DFT results

Cd₄Mg₂Se₅Te (space group No. 156), at 0.5 GPa by DFT-r2SCAN => unit cell dimension a 4.339 Å, cell parameter along the c axis 21.18 Å, ρ 4.908 g/cm^3, mean nearest-neighbor separation 2.638 Å, avg. NN distance at the Mg site (4 neighbors) 2.626 Å
ordered GeSe₀.₈Te₀.₂ (space group No. 71) by PET-OMat-S (machine-learned potential) => lowest optical-branch frequency at the BZ center (negative for an imaginary mode) -107.5 cm⁻¹
A15 V₃Ga, +5.4% shear deformation between [110] and [001] by DFT-PBEsol => density of states N(E) averaged over approximately EF ± 0.2 eV 1.653 states/eV per atom, energy difference ΔE with respect to the unstrained lattice 1.834 meV/atom, shear stress τ 1.334 GPa
ordered Ba₀.₅Sr₀.₅Mg₂InGa (space group No. 38) by MS-B86bl => volume 27.5 Å^3/atom
LaGa₄ (space group No. 139) by DFT (LDA) => volume 19.5 Å^3/atom
CaZnO₂ (space group No. 141) by DFT-PBEsol => E_f -2.20 eV atom⁻¹
Ba₃Lu₄O₉ (space group No. 155), (0001) biaxial strain, ε = -2% by DFT-r2SCAN => volume 15.7 Å^3/atom [experimental value: unstrained Ba3Lu4O9 (R3): volume = 16.24 Å³/atom (diffraction)]
Ti2CuAl3 (space group R-3m), +2.25% biaxial strain in the (11-20) plane by DFT-PBEsol => volume 15.4 Å^3/atom
VTe₂ (space group No. 186) by rVV10 => ρ 6.309 g/cm^3, mean nearest-neighbor separation 2.741 Å, unit cell dimension a 3.728 Å, cell parameter along the c axis 13.39 Å, avg. NN distance at the V site (6 neighbors) 2.742 Å
HfZr2S3Se3 (space group P3m1) by DFT (LDA) => theoretical minimum vertical band gap 1.136 eV
MnFe2Ga3 (space group Cmmm) by DFT-HSE06 => E_f -0.16 eV atom⁻¹
ordered Sc₀.₅In₀.₅N (space group No. 59) by WC (remark: doubtful: it includes the strain energy of another functional's geometry) => E_f -0.94 eV atom⁻¹
TlAsTe₂ (space group No. 160) by DFT-PBEsol (remark: doubtful: the gap is so narrow that the bands may be crossed or inverted) => theoretical VBM–CBM gap 0.13 eV [experimental value: TlAsTe2 (amorphous): optical gap = 0.62 eV (300 K)]
layered perovskite Rb₂MgF₄, +3% uniaxial deformation along [100] by DFT-HSE06 => cell parameter along the c axis 13.80 Å, ρ 3.832 g/cm^3, mean nearest-neighbor separation 2.261 Å, distance from magnesium to the closest atom in its first coordination shell 1.986 Å, distance from magnesium to the furthest atom in its first coordination sphere 2.103 Å, mean ε_trans -0.757 % [experimental value: unstrained Rb2MgF4 (K2NiF4 type, I4/mmm): a = 4.055, c = 13.79 Å]
Zr₂TiSSe₅ (space group No. 8), at 1 GPa by vdW-DF-cx => theoretical VBM–CBM gap 0.00 eV
NbNi2Al3 (space group P4/mmm) by DFT-PBEsol => density of states N(E) averaged over approximately EF ± 0.2 eV 0.404 states/eV per atom, shear modulus (VRH average) 84.46 GPa, Hill-averaged Young's modulus 216.7 GPa, second-order elastic constant C11 270.3 GPa, second-order elastic constant C12 104.4 GPa, second-order elastic constant C13 134.9 GPa